DFT results

With r2SCAN+rVV10, we obtain for NaYTe2 (R-3m) an atomic volume of 31.1 Å³ per atom.

Calculations on ZnInIO6 (P312) with r2SCAN+rVV10 yield an atomic volume of 11.5 Å³ per atom.

With r²SCAN, we obtain for La2Ti2O7 (lanthanum dititanate) (Cmc21) an atomic volume of 12.7 Å³ per atom. When La2Ti2O7 (P21) is measured, the volume is 12.65 Å³/atom (diffraction).

Calculations on the thallium hafnium zirconium sulfide TlHf2ZrS6 (Cm) with r²SCAN yield an atomic volume of 27.1 Å³ per atom.

With r2SCAN+rVV10, we obtain for TlHf2Te4 (R3m) an atomic volume of 30.5 Å³ per atom.

Calculations on Mg2Ni2GeSi (P4/nmm) with r²SCAN yield an atomic volume of 15.2 Å³ per atom.

With r²SCAN, we obtain for the Y-Ni-Cd-Sn compound Y4Ni2CdSn (I4/mcm) an atomic volume of 24.2 Å³ per atom.

With r²SCAN, we obtain for spinel cadmium aluminate an atomic volume of 10.5 Å³ per atom.

With GGA-PBE, we obtain for Nb3Rh17 (R-3m) an atomic volume of 14.5 Å³ per atom.

Calculations on the strontium copper phosphide SrCu2P2 (I4/mmm) with r²SCAN yield an atomic volume of 16.6 Å³ per atom.

Calculations on KMnO4 (potassium permanganate) (Pnma) with r2SCAN+U yield an atomic volume of 15.6 Å³ per atom. Experiment gives it a volume of 16.20 Å³/atom (diffraction).

With HSE06, we obtain for CsMoO3(OH) (P21/c) an atomic volume of 19.5 Å³ per atom.

With r²SCAN, we obtain for HfPd2 (I4/mmm) an atomic volume of 16.8 Å³ per atom.

With HSE06+D3, we obtain for Al2S3 (aluminum sulfide) (Cc) an atomic volume of 20.6 Å³ per atom.

With r²SCAN, we obtain for the Pr-Ru-Sn compound PrRuSn (Pnma) an atomic volume of 22.9 Å³ per atom.

Calculations on the magnesium cobalt silicide MgCoSi (P4/nmm) with r²SCAN yield an atomic volume of 14.4 Å³ per atom.

With r²SCAN, we obtain for LuNi4Ga2 (P42/mnm) an atomic volume of 13.6 Å³ per atom.

With r²SCAN, we obtain for PdP2 (palladium diphosphide) (Pa-3) an atomic volume of 15.8 Å³ per atom.

With r2SCAN+rVV10, we obtain for the Zr-Pd-Au compound ZrPdAu (P4/mmm) an atomic volume of 17.7 Å³ per atom.

With r²SCAN, we obtain for the lead tin telluride Pb5Sn4Te10 (R-3m) an atomic volume of 33.8 Å³ per atom.

With r²SCAN, we obtain for the magnesium aluminum oxide Mg6Al2O9 (P-31m) an atomic volume of 9.2 Å³ per atom.

Calculations on the potassium barium tantalum oxide K2Ba2Ta3O10 (I4/mmm) with r²SCAN yield an atomic volume of 14.1 Å³ per atom.

With r²SCAN, we obtain for the barium tin iodide BaSnI (R-3m) an atomic volume of 44.0 Å³ per atom.

Calculations on hexagonal yttrium oxide (P-3m1) with r²SCAN yield an atomic volume of 13.5 Å³ per atom. As measured, Y2O3 (Ia-3) has a volume of 14.87 Å³/atom (diffraction).